weberite-type Ag2CoAlF7
functional: PBE+U
enthalpy of formation: -2.51 eV/atom

HgSiBi2 (P3m1), under 6 GPa pressure
functional: r2SCAN meta-GGA
electronic density of states near the Fermi level (within about 0.2 eV): 0.439 states/eV per atom
average band velocity magnitude at E_F: 5.359 10⁵ m/s

Li2CdSiTe4 (I-4)
functional: DFT (PBE)
bulk modulus B_0: 25 GPa

MnPS3, ultrathin sheet
functional: HSEsol
highest spin magnetic moment among all atomic sites: 1.059 μ_B

ordered In0.5Ga0.5Te (R-3m)
functional: CHGNet 0.3.0 (machine-learned potential)
cell volume per atom: 30.1 Å^3/atom

YSc4N5 (Immm), -1.6% biaxial strain in the (001) plane
functional: PET-OMAD-S+D3(BJ) (machine-learned potential)
strain energy per atom: 8.643 meV atom⁻¹
mean in-plane normal stress in the tension-positive convention: -7.710 GPa

Pb3ZnSe4 (R-3m)
functional: GFN1-xTB (tight binding)
C44: 20.27 GPa

In3SbSe3Te3 (Pm)
functional: PBE+D3(BJ)
lowest zone-center optical phonon frequency (negative if imaginary): 40.28 cm-1

PbZr3O4F6 (Fm-3m), -0.75% biaxial strain in the (001) plane
functional: DFT (PBEsol)
strain energy per atom: 1.262 meV atom⁻¹
mean in-plane normal stress in the tension-positive convention: -1.946 GPa

Sc4InBN6 (P3m1)
functional: r2SCAN meta-GGA
crystallographic density D_x: 4.027 g/cm^3
mean nearest-neighbor separation: 1.974 Å
lattice parameter along the a axis: 3.458 Å
c-axis length: 15.52 Å
average nearest-neighbor distance at the 4-coordinate In site: 2.144 Å

BiNbO4 (I-4m2)
functional: SevenNet-l3i5 (machine-learned potential)
remark: without LO-TO splitting
top zone-centre optical mode: 625 cm-1
experiment: BiNbO4 (Pnna): highest zone-centre phonon = 894 cm⁻¹ (powder, Raman scattering at room temperature)

Zr3TiN4 (R-3m)
functional: DFT (PBEsol)
electronic density of states near the Fermi level (within about 0.2 eV): 0.328 states/eV per atom

BiGaS3 (P21/m)
functional: AM05
electron effective mass m*: 0.39 m0

PbCd4S4Se (I-4m2)
functional: SevenNet-l3i5+D3(BJ) (machine-learned potential)
enthalpy of formation: -0.59 eV/atom

MoTe2, ultrathin sheet, strained -1.2% along both in-plane axes
functional: HSE06 hybrid DFT
theoretical lowest direct bandgap: 1.660 eV

ordered Hf0.5Zr0.5O2 (P-4m2), +1% [001] uniaxial strain
functional: DFT (PBE)
remark: without LO-TO splitting
top zone-centre optical mode: 641 cm-1